DFT results

According to rigid-ion Morse (force field), Ruddlesden-Popper Sr2SnO4 (I4/mmm, tetragonal) ((110) in-plane biaxial strain of -1.6%) has a volume of 14.7 Å³ per atom.
According to PET-MAD-S 1.6 (machine-learned potential), Li4AgCuP2 (R3m) has a volume of 13.1 Å³ per atom.
According to PW91, NiPdSi (F-43m) has a volume of 14.2 Å³ per atom.
According to GGA-PBE, Sm7V6Al7 (P-3m1, trigonal) has a volume of 21.3 Å³ per atom.
At the PET-OMat-S (machine-learned potential) level, low quartz (SiO2) ((0001) in-plane biaxial strain of +1.2%) shows a volume of 13.6 Å³ per atom. In the lab, unstrained SiO2 (P3121) shows a volume of 12.58 Å³/atom (diffraction).
According to rSCAN, NiSc (Pm-3m) has a volume of 15.6 Å³ per atom. In experiments on it, the volume is 15.94 Å³/atom (diffraction).
At the r2SCAN+D3(BJ) level, Ge3Si (P3m1, trigonal) shows a volume of 21.8 Å³ per atom.
According to r2SCAN+rVV10, SnS (P63mc, hexagonal) (remark: doubtful: it relaxed to a cell whose proportions differ from the given one's by over 8%) has a volume of 27.0 Å³ per atom. When SnS (Pnma) is measured, the volume is 24.54 Å³/atom (diffraction).